PBEsol run on NbCoSi (F-43m) finished: cell volume per atom = 14 Å3/atom
BEEF-vdW run on β-Ti3Au (No. 223) finished: cell volume per atom = 17 Å3/atom; vs experimental value: volume 16.54 Å³/atom (diffraction)
r2SCAN run on PdRhAl4 (No. 123), 1/1 superlattice finished: cell volume per atom = 17 Å3/atom
SevenNet-l3i5 (machine-learned potential) run on WPt2Co (No. 63) finished: cell volume per atom = 14 Å3/atom